Computed values

## antifluorite ReK₂Cl₆
SevenNet-0 (machine-learned potential) results
remark: not the ground state
formation enthalpy: -1.37 eV/atom
experiment: formation enthalpy = -1333 kJ/mol (solution thermochemistry)

## TaZrN₂ [P6̄m2, hexagonal], Hf-for-Zr substitution, 1 in 9
r2SCAN+rVV10 results
average DOS within approximately ±0.4 eV of the Fermi level: 0.355 states/eV per atom